First-principles data

crystal; space group; system; experimental value; method; result
rhombohedral N; R3̄c; sheared by +2.4% between the [11̄00] and [112̄0] axes; N2 (Pa-3): optical gap 8.5 eV (film, 6 K, VUV absorption); MGGAC; theoretical band gap 8.18 eV
monoclinic VPtSe₃Te; Cm; +3% biaxial strain parallel to (100); -; rev-vdW-DF2; magnetic moment 0.17 μB per atom